Compound, Space group, System, Functional, Remark, Calculated band gap [eV], measured
beta-cadmium tellurite, -, -, optB88-vdW, -, 2.62, CdTeO3 (phase not stated): band gap = 3.9 eV (direct)
monoclinic Zn2MoO4(TeO3), P21, at the r2SCAN geometry, QSGW, -, 6.75, -
tetragonal LaCuOTe (lanthanum copper oxytelluride), P4/nmm, -, r2SCAN+rVV10, -, 1.44, "band gap = 2.29 eV (powder, 293 K, diffuse reflectance)"
monoclinic NiWO4 (nickel tungstate), P2/c, r2SCAN+U relaxed structure, GLLB-SC, -, 3.04, band gap = 2.97 eV (wolframite)
monoclinic Tl2Te (thallium(I) telluride), C2/c, -, PBE+D3, -, 0.43, -
BaTm2CuO5, Pnma, -, r2SCAN0, 4f levels left out, 5.28, -
tetragonal Tl2CdSnSe4, I-42m, -, optB88-vdW, -, 0.71, band gap = 1.39 eV (optical)
tetragonal PtS (platinum(II) sulfide), P42/mmc, -, PBE+D3, -, 0.50, "band gap = 0.64 eV (tetragonal, B17, polycrystal, thermal gap, p-type)"
monoclinic Ba3Ta2Se9, P21/c, at the r2SCAN+rVV10 geometry, G0W0@r2SCAN, -, 2.30, "band gap = 1.6 eV (monoclinic Ba3TM2Se9 type, powder, 298 K, UV-vis diffuse reflectance)"
YbTe, Fm-3m, -, SCAN, -, 0.00, band gap = 2.0 eV
rhombohedral CrF3 (chromium(III) fluoride), R-3c, -, HSEsol, -, 5.13, -
PbCuAsS3, Pmn21, -, r2SCAN0, -, 2.60, band gap = 1.31 eV (orthorhombic)